Simulation summary

We ran revPBE+D3 on L21 Ni2NbSn and found that its longitudinal sound speed is 5.14 km/s, its speed of sound (shear) is 2.20 km/s and its T_Debye is 292 K. In experiments on Ni2NbSn (Fm-3m), the Debye temperature is 206 K (Heusler). We ran AM05 on Li2Pd3B [P4332, No. 212] and found that its unit-cell parameter a is 6.728 Å. In experiments on Li2Pd3B (P4332), a = 6.753 Å. When tetragonal yttrium orthophosphate is calculated with SCAN, the unit-cell parameter a is 6.889 Å and the lattice constant c is 6.016 Å. In the lab, it shows a = 6.878, c = 6.036 Å (xenotime). We ran DFT-r2SCAN on beta-lithium gallium oxide (r2SCAN-D4 optimized structure) (remark: of the electrons alone, at long wavelengths) and found that its index of refraction (n) is 1.76 and its birefringence is 0.0313. Experiment gives it a refractive index of 1.7604 (single crystal, at 660 nm, greatest principal value). We ran BEEF-vdW on C-type gadolinia and found that its unit-cell parameter a is 10.920 Å. In experiments on it, a = 10.79 Å. We ran OFR2 on spinel CuRh2S4 and found that its longitudinal sound speed is 5.48 km/s, its speed of sound (shear) is 2.51 km/s and its T_Debye is 330 K. We ran revPBE on Fe2MnGa [Fm-3m] and found that its unit-cell parameter a is 5.722 Å. When NdAlO3 [R-3c] is calculated with r2SCAN+D4, the static k value is 22.9. Measurements on it find a static permittivity of 22.5. When cubic aluminum arsenide (using the r²SCAN-relaxed structure) is calculated with DD-RSH-CAM with spin-orbit coupling, the theoretical minimum vertical gap between the valence and conduction bands is 3.01 eV. As measured, it has a smallest direct gap of 3.02 eV (zincblende, 300 K). We ran r2SCAN+D4 on magnetoplumbite-type barium ferrite and found that its spin moment at the Fe site is 3.82 μB and its spin moment at the O site is 0.42 μB. Experiment gives BaFe12O19 (P63/mmc) an ordered moment of 4.27 μB (single crystal, for Fe, 4 K, single-crystal neutron diffraction). We ran TASK on α-BaZn2As2 (using the r²SCAN-relaxed structure) and found that its theoretical minimum vertical gap between the valence and conduction bands is 1.05 eV. When L12 Fe3Pt [Pm-3m] is calculated with optB86b-vdW, the atomic volume is 12.7 A^3/atom. Experiment gives Fe3Pt (Pm-3m) a volume of 12.97 Å³/atom (diffraction). When HfB2O5 [P21/c, No. 14] is calculated with HSE06+D3, the bulk modulus is 248 GPa. Measurements on it find a bulk modulus of 223 GPa (single crystal, synchrotron single-crystal X-ray diffraction in a diamond anvil cell). When stephanite (Ag5SbS4) (using the r²SCAN-relaxed structure) is calculated with DFT-HSE06, the theoretical minimum vertical gap between the valence and conduction bands is 1.56 eV. When it is measured, the band gap is 1.62 eV (stephanite, powder, diffuse reflectance spectroscopy). When L10 TiRh is calculated with revPBE, the longitudinal sound speed is 5.47 km/s, the speed of sound (shear) is 2.42 km/s and the T_Debye is 327 K. Experimentally, TiRh (phase not stated) has a Debye temperature of 383 K (calorimetric). When rhodochrosite (manganese(II) carbonate) is calculated with HSE06+D3 (remark: D3 may have made this false), the theoretical minimum vertical gap between the valence and conduction bands is 5.53 eV. When YB4 (yttrium tetraboride) [P4/mbm, No. 127] is calculated with r2SCAN+rVV10, the energy of cohesion is 6.58 eV/atom. We ran BEEF-vdW on spinel ZnCr2Se4 and found that its spin moment at the Cr site is 2.93 μB. When it is measured, the ordered moment is 3.04 μB (for Cr, at 1.5 K, by neutron diffraction, on a powder). We ran LAK on CrF2 (chromium difluoride) [P21/c, No. 14] and found that its spin moment at the Cr site is 3.12 μB. In experiments on it, the ordered moment is 4 μB (distorted rutile, for Cr). We ran HSEsol on CsSbS2 [P21/c, No. 14] and found that its theoretical E_gap is 2.64 eV. When Pd2ZrGa [Fm-3m, No. 225] is calculated with DFT-HSE06, the formation enthalpy is -0.87 eV/atom. When europium iron garnet (Eu3Fe5O12) is calculated with r2SCANh, the unit-cell parameter a is 12.462 Å. When it is measured, a = 12.498 Å (garnet). We ran B3LYP on Na2In2GeS6 [Cc] and found that its atomic volume is 27.3 A^3/atom. When it is measured, the volume is 25.07 Å³/atom (293 K, diffraction). When face-centered cubic iridium is calculated with revTPSS, the elastic stiffness coefficient c33 is 656 GPa, the elastic stiffness coefficient c44 is 294 GPa and the elastic stiffness coefficient c66 is 294 GPa. Experiment gives it a C44 of 256 GPa (fcc, 298 K).